In the lab, BP (F-43m) shows a volume of 11.68 Å³/atom (diffraction). According to PET-OMAD-S+D3(BJ) (machine-learned potential), zinc-blende BP [F-43m] has an average volume per atom of 11.3 Å³/atom.
According to PBEsol, a freestanding sheet of PtMoS₄ has a ⟨dNN⟩ of 2.392 angstrom, an out-of-plane distance between the outermost atoms of 3.257 angstrom, a lattice parameter a of 3.203 angstrom, a cell length b of 5.692 angstrom and a mean bond length between the Pt site and its 6 nearest neighbours of 2.477 angstrom.
At the PBE level, CdMg₃O₄ [No. 221] shows a calculated E_gap of 1.07 eV.
In experiments on SiC (R3m), the electron mass is 1 m_e (15R). According to PBEsol, 15R-silicon carbide [No. 160] has an average electron effective mass of 0.34 m0.
At the r2SCAN+rVV10 level, W₄S₅Se₃ [No. 156] shows a calculated E_gap of 0.75 eV.
According to PBE, BaSrRu2O6 [P4/mmm] (-4.5% biaxial strain in the (001) plane) (remark: doubtful) has a spin polarization around the Fermi energy of 21.89 % and a max. atomic spin moment ms of 0.530 μB.
At the PBE+D3(BJ) level, WMoS2Se2 [P3m1] shows a formation energy from the elements of -0.80 eV/atom.
At the PBEsol level, ZnCuZr₂Si₄ [No. 115] shows a density of states within about 0.2 eV of the Fermi energy of 0.150 states/eV per atom.
According to PET-OMAD-S+D3(BJ) (machine-learned potential), zinc germanium nitride [No. 160] has an elastic stiffness constant C44 of 68.27 GPa.
According to PBEsol, indium phosphate [No. 152] has an average electron effective mass of 0.49 m0.
At the r2SCAN level, sodium indium tungstate [No. 3] (remark: doubtful) shows an average electron effective mass of 3.17 m0.
At the PBEsol level, GaNiLiCl₆ [No. 163] (remark: not the ground state) shows a max. atomic spin moment ms of 1.428 μB.
According to MACE-MPA-0 (machine-learned potential), B20 CoGe [P213] has an average volume per atom of 12.4 Å³/atom.
According to PBEsol, NiHfGeSi [No. 31] has a formation energy from the elements of -0.51 eV/atom.
According to PBE, a sheet of As2SeS2 (-2% biaxial strain in its plane) has an ionization potential of 5.56 eV.
According to PBEsol, cobalt digermanide [No. 64] (+1% uniaxial strain along [010]) has a distance from cobalt to the furthest atom in its first coordination sphere of 2.508 angstrom and an average transverse strain of -0.269 %.
According to LDA, Fe3Co4 [R-3m] has an average volume per atom of 9.6 Å³/atom.
At the PBE level, WNbSe₄ [No. 187] (remark: doubtful: it includes the strain energy of another functional's geometry) shows a formation energy from the elements of -0.69 eV/atom.
At the PBE level, In3Al2N2Sb3 [Imm2] shows an average volume per atom of 24.2 Å³/atom.
At the LAK level, TlCd₃ [No. 166] shows a density of states within about 0.2 eV of the Fermi energy of 0.349 states/eV per atom.
At the SevenNet-0+D3(BJ) (machine-learned potential) level, CuPt-ordered Ga₂PAs shows a formation energy from the elements of -0.36 eV/atom.
At the PBE level, WNbO₄ [No. 65] (+0.8% biaxial strain in the (001) plane) shows an average volume per atom of 11.8 Å³/atom.
Experimentally, unstrained PbTiO3 (P4mm) has a density of 7.78 g/cm³ (ceramic). Experimentally, unstrained PbTiO3 (tetragonal perovskite, P4mm) has a = 3.904, c = 4.15 Å (298 K). At the PBEsol level, tetragonal PbTiO3 [P4mm] (+2.4% biaxial strain in the (001) plane) (remark: doubtful) shows a lattice constant c of 4.002 angstrom, a density of 7.987 g/cc, a distance from lead to the furthest atom in its first coordination sphere of 2.831 angstrom and an out-of-plane strain ε⊥ for the (001) orientation of -4.538 %.
According to SCAN, titanium aluminide [No. 187] (remark: doubtful) has a magnetic moment per atom of 0.36 Bohr magnetons per atom.